HfV2 (space group I41/amd), compare: elements by RPBE -> volume in RPBE 16.94 Å³ per atom, formation energy in RPBE 0.031 eV per atom, largest moment on an atom in RPBE 0.00 μB; vs experiment: HfV2 (Fd-3m): volume 16.54 Å³/atom (diffraction)
Lu4Pd3 (space group I4/mmm), compare: mixture by RPBE -> volume in RPBE 22.76 Å³ per atom, formation energy in RPBE -0.753 eV per atom
WAl12 (space group Im-3), compare: mixture by RPBE -> volume in RPBE 17.11 Å³ per atom, formation energy in RPBE -0.073 eV per atom